Computed values

Crystal & Symmetry & Case & Method & Remark & Result & experimental value \\
\hline
trigonal WSiC$_2$ & P3m1 & niobium at the tungsten position (site 1 of 2), 1 in 8 & DFT-PBEsol & - & density of states within about 0.4 eV of the Fermi level 0.328 states/eV per atom & - \\
Si2CGe & Cm & (010) surface, 3.4 Å film & DFT-PBE & - & theoretical band gap 0.83 eV & - \\
tetragonal YInN$_2$ & I4$_1$/amd & (001) face, 11.6 Å film & WC & - & electron affinity 3.55 eV & - \\
orthorhombic HfZr$_3$N$_4$ & Pmmm & - & DFT-PBE & - & lattice constant a 3.238 Å; lattice constant b 4.579 Å; lattice constant c 6.488 Å & - \\
SrCa3Pb2Ti2O12 & P-4 & - & MACE-MPA-0 (machine-learned potential) & doubtful: the cell and its end members may not have kept one structure & energy of mixing from Sr2PbTiO6 and Ca2PbTiO6 in the I4/m structure 0.932 meV/atom & - \\
monoclinic Ga$_4$P$_2$AsSb & Cm & (010) face, 8.0 Å film & DFT-PBEsol & - & theoretical smallest direct gap 1.350 eV & - \\
bcc gold & - & (110) face, 9.2 Å film & DFT-r2SCAN & - & density of states within about 0.2 eV of the Fermi level 0.290 states/eV per atom & - \\
monoclinic ScCu$_3$In$_2$O$_6$ & C2/m & - & DFT-PBEsol & - & bulk modulus 137 GPa & - \\
Rh & - & (111) film, about 11 Å thick & PW91 & - & theoretical band gap 0.00 eV & - \\
orthorhombic ZrTiSi$_2$ & Pmn2$_1$ & (010) face, 13.5 Å film & PW91 & doubtful: it includes the strain energy of another functional's geometry & surface energy 2.38 J/m2 & - \\
orthorhombic NaAlTe$_2$ & Amm2 & neutral aluminum antisite on the sodium site, 36-atom cell, from the pure elements & PET-OMat-S (machine-learned potential) & doubtful: it includes the strain energy of another functional's geometry & defect formation energy 0.30 eV & - \\
rock-salt lead selenide & Fm-3m & - & DFT (LDA) & - & lattice constant a 6.031 Å; density 8.665 g/cm³; mean distance to the nearest neighbour 3.016 Å; shortest distance between two atoms 3.016 Å & a = 6.117 Å (cubic), density 8.1 g/cm³ (clausthalite, cubic, single crystal) \\
NbMnP & Pnma & (010) surface, 3.6 Å film & DFT-r2SCAN & doubtful: it includes the strain energy of another functional's geometry & surface energy 2.35 J/m2 & - \\
tetragonal calcium chromate (CaCrO$_4$) & I4$_1$/amd & (110) face, 7.8 Å film & DFT-PBE & doubtful & electron affinity 5.25 eV & - \\
cubic CdZnAl$_4$O$_8$ & F-43m & neutral vacant oxygen site (next to 3 Al and 1 Zn), 28-atom cell, from the pure elements & DFT-PBEsol & - & defect formation energy 5.92 eV & - \\
trigonal In$_4$Se$_3$S & P3m1 & neutral vacant sulfur site, 32-atom cell, from the pure elements & DFT (LDA) & doubtful: it includes the strain energy of another functional's geometry & defect formation energy 2.75 eV & - \\
SnSSe & - & neutral selenium antisite on the sulfur site (site 2 of 3) in a sheet, 27-atom cell & DFT-PBE & doubtful & electron affinity 5.15 eV & - \\
trigonal GaAl$_5$P$_3$As$_3$ & P3m1 & - & DFT-HSE06 & - & theoretical widest gap near the Fermi level 1.880 eV; theoretical gap between filled and empty levels 1.880 eV & - \\
L10 CuNi & - & - & PET-OMat-S (machine-learned potential) & - & bulk modulus 178 GPa & - \\
wurtzite CdTe & P63mc & neutral Te interstitial, 36-atom cell, Cd-rich & MACE-MPA-0 (machine-learned potential) & doubtful & defect formation energy 2.43 eV & - \\
monoclinic TiW$_6$ & C2/m & (110) face, 13.0 Å film & SevenNet-l3i5 (machine-learned potential) & - & surface energy 4.05 J/m2 & - \\
orthorhombic TiTaW$_2$ & Cmm2 & - & DFT-r2SCAN & - & density of states within about 0.2 eV of the Fermi level 1.034 states/eV per atom; mean Fermi velocity 3.846 10⁵ m/s & - \\
hexagonal potassium antimonide (K$_3$Sb) & P6$_3$/mmc & - & DFT-r2SCAN & - & energy of formation -0.55 eV/atom & formation enthalpy -180 kJ/mol (298 K, thermochemical tables) \\
PdTeSe & P3m1 & neutral Pd vacancy, 27-atom cell, from the pure elements & DFT-r2SCAN & doubtful: it includes the strain energy of another functional's geometry & defect formation energy 1.54 eV & - \\